{"compound": "CrVO4-type VPO4", "space_group": "Cmcm", "method": "SevenNet-0 (machine-learned potential)", "remark": "not the ground state", "mean atomic volume [Å^3/atom]": 11, "experiment": "volume 10.65 Å³/atom (diffraction)"}